Q: What does r2SCAN give for TiNb5W2Al4 (space group I4mm) (remark: without LO-TO splitting)?
A: The ω_max(Γ) is 336 cm^-1.

Task: estimate the PBEsol result for Ti2TaCN2 (space group Imm2) (remark: without LO-TO splitting).
Answer: ω_max(Γ) 695 cm^-1

Q: What does PBEsol give for In3Ga2Al2P7 (space group R3m) (remark: without LO-TO splitting)?
A: The ω_max(Γ) is 451 cm^-1.

Q: What does HSE06 give for Zn2MoO5 (space group C2) (at 6 GPa) (remark: without LO-TO splitting)?
A: The ω_max(Γ) is 878 cm^-1.

Task: estimate the HSE06 result for CdGa2SiN4 (space group I-42m) (at 10 gigapascals) (remark: without LO-TO splitting).
Answer: ω_max(Γ) 883 cm^-1

Q: What does PBEsol give for CaSnAs2O8 (space group C2/m) (on the lattice of CaSnP2O8) (remark: without LO-TO splitting)?
A: The ω_max(Γ) is 937 cm^-1.

Task: estimate the MACE-MPA-0 (machine-learned potential) result for ordered Ba0.5Sr0.5CaOS (space group P3m1) (remark: without LO-TO splitting).
Answer: ω_max(Γ) 525 cm^-1

Task: estimate the PET-OMat-S (machine-learned potential) result for V2Au (space group C2/m) (-2.4% uniaxial strain along [001]) (remark: without LO-TO splitting).
Answer: ω_max(Γ) 283 cm^-1

Task: estimate the HSE06 result for ZrRhPtAu (space group Pmmm) (remark: without LO-TO splitting).
Answer: ω_max(Γ) 191 cm^-1

Q: What does GFN1-xTB (tight binding) give for ordered In0.5Al0.5P0.5As0.5 (space group Pmm2) (uniaxial [001] strain of -1.5%) (remark: without LO-TO splitting)?
A: The ω_max(Γ) is 398 cm^-1.

Task: estimate the r2SCAN+rVV10 result for GeSe (germanium selenide) (space group R-3m) (sheared by +2.4% between the [1-100] and [11-20] axes) (remark: without LO-TO splitting).
Answer: ω_max(Γ) 258 cm^-1
Experimentally, unstrained GeSe (gamma, hexagonal layered, P63mc) has a highest zone-centre phonon of 269 cm⁻¹ (Raman spectroscopy).

Q: What does PBEsol give for TaCuAl (space group P4/nmm) (remark: without LO-TO splitting)?
A: The ω_max(Γ) is 287 cm^-1.

Q: What does PBEsol give for WZnAl2 (space group I4/mmm) (remark: without LO-TO splitting)?
A: The ω_max(Γ) is 395 cm^-1.

Task: estimate the EAM (force field) result for W7Cu (space group C2/m) (remark: without LO-TO splitting).
Answer: ω_max(Γ) 242 cm^-1

Q: What does r2SCAN give for RhAlF6 (space group R-3) (remark: without LO-TO splitting)?
A: The ω_max(Γ) is 658 cm^-1.

Task: estimate the PET-OMat-S+D3(BJ) (machine-learned potential) result for NaBeAs (space group P4/nmm) (remark: without LO-TO splitting).
Answer: ω_max(Γ) 534 cm^-1

Q: What does r2SCAN give for Mg3N2 (magnesium nitride) (space group P63/mmc) (remark: without LO-TO splitting)?
A: The ω_max(Γ) is 695 cm^-1.

Task: estimate the r2SCAN result for TiCo3Zn2 (space group P4/mmm) (remark: without LO-TO splitting).
Answer: ω_max(Γ) 309 cm^-1

Task: estimate the HSE06 result for YAgNi (space group Imma) (remark: doubtful: it relaxed to a cell whose proportions differ from the given one's by over 8%; without LO-TO splitting).
Answer: ω_max(Γ) 233 cm^-1

Task: estimate the PBE0-1/3+SOC result for ordered Cs0.5Na0.5GeF3 (space group Pm) (remark: without LO-TO splitting).
Answer: ω_max(Γ) 580 cm^-1

Q: What does r2SCAN give for Mg2CdHgS2Se2 (space group Pmm2) (+1.5% biaxial strain in the (010) plane) (remark: without LO-TO splitting)?
A: The ω_max(Γ) is 320 cm^-1.

Task: estimate the PBEsol result for BeCd2ZnS4 (space group R3m) (remark: without LO-TO splitting).
Answer: ω_max(Γ) 602 cm^-1

Q: What does r2SCAN give for NiPtAg2O4 (space group P2/m) (+1.5% uniaxial strain along [010]) (remark: without LO-TO splitting)?
A: The ω_max(Γ) is 677 cm^-1.

Q: What does PET-OMAD-S (machine-learned potential) give for In2Se5 (space group I4/m) (remark: without LO-TO splitting)?
A: The ω_max(Γ) is 235 cm^-1.